Calculated properties

In2S3 (R-3c) / PET-OMat-S (machine-learned potential) / bulk modulus K: 70 GPa; vs lab value: In2S3 (I41/amd): bulk modulus = 57 GPa (powder, 300 K, synchrotron X-ray diffraction in a diamond anvil cell)